r2SCAN+rVV10 predicts that CsInS2 (C2/c) has a maximum phonon frequency ω_max at the Gamma point (no NAC) of 350 cm-1, a position of the strongest Raman peak between 120 and 400 cm⁻¹ of 293 cm-1, a scattering efficiency S of the strongest band at Raman shifts from 120 to 400 cm⁻¹ of 368.3 10⁻⁹ per cm and steradian, a total Raman scattering efficiency in the 120–400 cm⁻¹ range (excluding LO modes) of 1031.6 10⁻⁹ per cm and steradian and a Raman area ratio A_peak/A_total (strongest peak within 120–400 cm⁻¹ over full spectrum) of 27 %.
r2SCAN+rVV10 predicts that Si2N2IBr (No. 5) has a maximum phonon frequency ω_max at the Gamma point (no NAC) of 959 cm-1, a position of the strongest Raman peak between 120 and 400 cm⁻¹ of 171 cm-1, a scattering efficiency S of the strongest band at Raman shifts from 120 to 400 cm⁻¹ of 347.2 10⁻⁹ per cm and steradian, a total Raman scattering efficiency in the 120–400 cm⁻¹ range (excluding LO modes) of 682.7 10⁻⁹ per cm and steradian and a Raman area ratio A_peak/A_total (strongest peak within 120–400 cm⁻¹ over full spectrum) of 29 %.
r2SCAN+rVV10 gives KSeO2Cl (No. 11) a maximum phonon frequency ω_max at the Gamma point (no NAC) of 910 cm-1, a position of the strongest Raman peak between 120 and 400 cm⁻¹ of 123 cm-1, a scattering efficiency S of the strongest band at Raman shifts from 120 to 400 cm⁻¹ of 4469.1 10⁻⁹ per cm and steradian, a total Raman scattering efficiency in the 120–400 cm⁻¹ range (excluding LO modes) of 7501.7 10⁻⁹ per cm and steradian and a Raman area ratio A_peak/A_total (strongest peak within 120–400 cm⁻¹ over full spectrum) of 13 %.
DFT-r2SCAN predicts that hexagonal LiIO3 has a maximum phonon frequency ω_max at the Gamma point (no NAC) of 816 cm-1, a position of the strongest Raman peak between 120 and 400 cm⁻¹ of 327 cm-1, a scattering efficiency S of the strongest band at Raman shifts from 120 to 400 cm⁻¹ of 240.5 10⁻⁹ per cm and steradian, a total Raman scattering efficiency in the 120–400 cm⁻¹ range (excluding LO modes) of 848.5 10⁻⁹ per cm and steradian and a Raman area ratio A_peak/A_total (strongest peak within 120–400 cm⁻¹ over full spectrum) of 13 %. When it is measured, the highest zone-centre phonon is 848 cm⁻¹ (single crystal, E1 polar mode, Raman).
r2SCAN+rVV10 predicts that KHf3Bi5 intermetallic (No. 160) has a maximum phonon frequency ω_max at the Gamma point (no NAC) of 186 cm-1, a frequency of the lowest-lying optical mode of 42 cm-1 and a frequency ω for in-phase motion of potassium and its periodic copies of 98 cm-1.
DFT-r2SCAN predicts that the aluminum tantalum oxide AlTaO4 (No. 12) has a maximum phonon frequency ω_max at the Gamma point (no NAC) of 954 cm-1, a position of the strongest Raman peak between 700 and 1400 cm⁻¹ of 945 cm-1, a scattering efficiency S of the strongest band at Raman shifts from 700 to 1400 cm⁻¹ of 165.3 10⁻⁹ per cm and steradian, a total Raman scattering efficiency in the 700–1400 cm⁻¹ range (excluding LO modes) of 218.9 10⁻⁹ per cm and steradian and a Raman area ratio A_peak/A_total (strongest peak within 700–1400 cm⁻¹ over full spectrum) of 30 %.
DFT-r2SCAN gives the cesium aluminum molybdenum oxide CsAlMo2O8 (No. 164) a maximum phonon frequency ω_max at the Gamma point (no NAC) of 1015 cm-1.
DFT-r2SCAN predicts that the lithium magnesium copper silicide LiMgCuSi2 (No. 119) has a maximum phonon frequency ω_max at the Gamma point (no NAC) of 474 cm-1, a frequency of the lowest-lying optical mode of 125 cm-1 and a phonon ω_rms of 278 cm-1.
DFT-r2SCAN predicts that La2Lu3Pd2Ag2 intermetallic (No. 139) has a maximum phonon frequency ω_max at the Gamma point (no NAC) of 134 cm-1, a frequency of the lowest-lying optical mode of 29 cm-1 and a frequency ω for in-phase motion of lanthanum and its periodic copies of 64 cm-1.
r2SCAN+rVV10 predicts that Ba3TiO5 (I4/mcm) has a maximum phonon frequency ω_max at the Gamma point (no NAC) of 775 cm-1.
DFT-r2SCAN predicts that the lanthanum nickel hydride LaNi2H6 (No. 191) has a maximum phonon frequency ω_max at the Gamma point (no NAC) of 1471 cm-1, a frequency of the lowest-lying optical mode of 130 cm-1 and a frequency ω for in-phase motion of hydrogen and its periodic copies of 1157 cm-1.
DFT-r2SCAN predicts that the potassium nickel arsenide KNi4As2 (No. 166) has a maximum phonon frequency ω_max at the Gamma point (no NAC) of 282 cm-1, a frequency of the lowest-lying optical mode of 80 cm-1 and a local-mode frequency of potassium with the rest of the lattice clamped of 114 cm-1.
DFT-r2SCAN predicts that V2H (C222) has a maximum phonon frequency ω_max at the Gamma point (no NAC) of 1547 cm-1, a frequency of the lowest-lying optical mode of 214 cm-1 and a frequency ω for in-phase motion of hydrogen and its periodic copies of 1340 cm-1.
r2SCAN+rVV10 predicts that SeO2 (P41212) has a maximum phonon frequency ω_max at the Gamma point (no NAC) of 853 cm-1.
DFT-r2SCAN predicts that γ-NiZrH3 has a maximum phonon frequency ω_max at the Gamma point (no NAC) of 1374 cm-1, a frequency of the lowest-lying optical mode of 99 cm-1 and a frequency ω for in-phase motion of hydrogen and its periodic copies of 1101 cm-1.
DFT-r2SCAN predicts that SrRhTl3 intermetallic (No. 107) has a maximum phonon frequency ω_max at the Gamma point (no NAC) of 191 cm-1, a frequency of the lowest-lying optical mode of 37 cm-1 and a frequency ω for in-phase motion of strontium and its periodic copies of 78 cm-1.
DFT-r2SCAN gives HgLu2O2Cl4 (No. 164) a maximum phonon frequency ω_max at the Gamma point (no NAC) of 540 cm-1, a position of the strongest Raman peak between 120 and 400 cm⁻¹ of 220 cm-1, a scattering efficiency S of the strongest band at Raman shifts from 120 to 400 cm⁻¹ of 282.4 10⁻⁹ per cm and steradian, a total Raman scattering efficiency in the 120–400 cm⁻¹ range (excluding LO modes) of 383.8 10⁻⁹ per cm and steradian and a Raman area ratio A_peak/A_total (strongest peak within 120–400 cm⁻¹ over full spectrum) of 61 %.
DFT-r2SCAN predicts that the lithium zirconium ruthenium hydride LiZrRuH6 (No. 216) has a maximum phonon frequency ω_max at the Gamma point (no NAC) of 1802 cm-1, a frequency of the lowest-lying optical mode of 153 cm-1 and a frequency ω for in-phase motion of hydrogen and its periodic copies of 1076 cm-1.
DFT-r2SCAN gives B6Bi (No. 221) a maximum phonon frequency ω_max at the Gamma point (no NAC) of 1219 cm-1, a frequency of the lowest-lying optical mode of 66 cm-1 and a phonon ω_rms of 636 cm-1.
r2SCAN+rVV10 gives PaTlOCl4 (No. 12) a maximum phonon frequency ω_max at the Gamma point (no NAC) of 432 cm-1, a position of the strongest Raman peak between 120 and 400 cm⁻¹ of 313 cm-1, a scattering efficiency S of the strongest band at Raman shifts from 120 to 400 cm⁻¹ of 360.6 10⁻⁹ per cm and steradian, a total Raman scattering efficiency in the 120–400 cm⁻¹ range (excluding LO modes) of 562.0 10⁻⁹ per cm and steradian and a Raman area ratio A_peak/A_total (strongest peak within 120–400 cm⁻¹ over full spectrum) of 38 %.
r2SCAN+rVV10 predicts that BiBrCl2 (No. 62) has a maximum phonon frequency ω_max at the Gamma point (no NAC) of 278 cm-1, a position of the strongest Raman peak between 120 and 400 cm⁻¹ of 240 cm-1, a scattering efficiency S of the strongest band at Raman shifts from 120 to 400 cm⁻¹ of 1944.9 10⁻⁹ per cm and steradian, a total Raman scattering efficiency in the 120–400 cm⁻¹ range (excluding LO modes) of 3940.6 10⁻⁹ per cm and steradian and a Raman area ratio A_peak/A_total (strongest peak within 120–400 cm⁻¹ over full spectrum) of 31 %.
DFT-r2SCAN gives rhombohedral KIO3 (No. 160) a maximum phonon frequency ω_max at the Gamma point (no NAC) of 746 cm-1, a scattering efficiency S of the strongest band at Raman shifts from 120 to 400 cm⁻¹ of 68.7 10⁻⁹ per cm and steradian, a total Raman scattering efficiency in the 120–400 cm⁻¹ range (excluding LO modes) of 162.0 10⁻⁹ per cm and steradian and a Raman area ratio A_peak/A_total (strongest peak within 120–400 cm⁻¹ over full spectrum) of 2 %.
DFT-r2SCAN gives C15 ScAl2 (Fd-3m) a maximum phonon frequency ω_max at the Gamma point (no NAC) of 475 cm-1, a frequency of the lowest-lying optical mode of 176 cm-1 and a phonon ω_rms of 249 cm-1.
DFT-PBEsol predicts that the strontium niobium oxide SrNb2O6 (No. 12) (window: 120 400) has a maximum phonon frequency ω_max at the Gamma point (no NAC) of 843 cm-1.
r2SCAN+rVV10 predicts that the rubidium lead bromide Rb4PbBr6 (No. 167) has a maximum phonon frequency ω_max at the Gamma point (no NAC) of 134 cm-1, a position of the strongest Raman peak between 120 and 400 cm⁻¹ of 134 cm-1, a scattering efficiency S of the strongest band at Raman shifts from 120 to 400 cm⁻¹ of 98.3 10⁻⁹ per cm and steradian, a total Raman scattering efficiency in the 120–400 cm⁻¹ range (excluding LO modes) of 100.5 10⁻⁹ per cm and steradian and a Raman area ratio A_peak/A_total (strongest peak within 120–400 cm⁻¹ over full spectrum) of 25 %.
DFT-r2SCAN gives the calcium iridium hydride Ca2IrH5 (No. 107) a maximum phonon frequency ω_max at the Gamma point (no NAC) of 2036 cm-1, a frequency of the lowest-lying optical mode of 153 cm-1 and a frequency ω for in-phase motion of hydrogen and its periodic copies of 1209 cm-1.
DFT-r2SCAN predicts that GeSiO4 (No. 82) has a maximum phonon frequency ω_max at the Gamma point (no NAC) of 1030 cm-1, a Raman shift of the most intense peak of 396 cm-1, a Raman scattering efficiency of the strongest peak above 50 cm⁻¹ of 136.7 10⁻⁹ per cm and steradian, a total Raman scattering efficiency above 50 cm⁻¹ (excluding LO modes) of 181.2 10⁻⁹ per cm and steradian and a Raman peak area ratio A_strongest/A_total for non-LO modes above 50 cm⁻¹ of 75 %.
r2SCAN+U gives the strontium nickel oxide SrNiO2 (No. 63) a maximum phonon frequency ω_max at the Gamma point (no NAC) of 639 cm-1.
DFT-r2SCAN gives the sodium tin arsenide NaSn2As2 (No. 166) a maximum phonon frequency ω_max at the Gamma point (no NAC) of 211 cm-1, a frequency of the lowest-lying optical mode of 26 cm-1 and a frequency ω for in-phase motion of sodium and its periodic copies of 121 cm-1. In experiments on NaSn2As2 (R-3m), the highest zone-centre phonon is 228 cm⁻¹ (rhombohedral layered Zintl phase, polarized Raman).
DFT-r2SCAN gives Sr2Zr(CN2)4 (Pmna) a maximum phonon frequency ω_max at the Gamma point (no NAC) of 2234 cm-1, a ν of the strongest IR band within 1800–2500 cm⁻¹ of 2039 cm-1, a fraction of the full-spectrum IR intensity in the strongest line between 1800 and 2500 cm⁻¹ of 29 %, an integrated intensity of the strongest infrared band in the 1800–2500 cm⁻¹ region of 8336 km/mol per formula unit and a total IR intensity per unit volume between 1800 and 2500 cm⁻¹ of 86.80 km/mol per Å³.
DFT-r2SCAN gives LuRh3Be2 intermetallic (No. 191) a maximum phonon frequency ω_max at the Gamma point (no NAC) of 629 cm-1 and a frequency of the lowest-lying optical mode of -37 cm-1.
DFT-r2SCAN gives YSc6Os3 intermetallic (No. 123) a maximum phonon frequency ω_max at the Gamma point (no NAC) of 309 cm-1, a frequency of the lowest-lying optical mode of 35 cm-1 and a frequency ω for in-phase motion of yttrium and its periodic copies of 81 cm-1.